Simulation summary

1. ZnAl<sub>2</sub>SnO<sub>6</sub> (P-3m1): HSE06+D3(BJ) theoretical band gap 0.53 eV
2. Ba<sub>2</sub>ZrNbO<sub>6</sub> (Fm-3m): PBEsol volume 14.0 Å³/atom
3. AlB<sub>4</sub>N<sub>5</sub> (I-4m2), uniaxial [110] strain of -2%: r2SCAN lowest optical phonon at the zone centre (negative if imaginary) 250.6 cm⁻¹, mean lattice thermal conductivity at 300 K 257.4 W/(m K), lattice thermal conductivity across the c axis at 300 K 315.3 W/(m K), mean lattice thermal conductivity at 300 K with a single isotope of each element 301.9 W/(m K)
4. KYS<sub>2</sub> (P-3m1), constrained to the KBiS<sub>2</sub> lattice: HSE06 theoretical band gap 3.56 eV [experimental value: KYS2 (R-3m): optical gap = 4.01 eV (at room temperature, from photoluminescence excitation spectra, on an Eu-doped single crystal)]
5. isoferroplatinum (FePt<sub>3</sub>): PBEsol (remark: not the ground state) magnetic moment 1.07 μB/atom [experimental value: FePt3 (disordered fcc, Fm-3m): saturation moment per atom = 1 μB (disordered by cold working, low temperature)]
6. V<sub>2</sub>S (P4/nmm): LDA volume 13.2 Å³/atom
7. Pt2Mo-type VNi<sub>2</sub>: vdW-DF3-opt2 density of states within about 0.2 eV of the Fermi level 0.864 states/eV per atom, mean Fermi velocity 3.499 10⁵ m/s
8. Au<sub>2</sub>ZnSiS<sub>4</sub> (Pmn2<sub>1</sub>), -3.6% isotropic strain within the (001) plane: r2SCAN lowest optical phonon at the zone centre (negative if imaginary) -35.00 cm⁻¹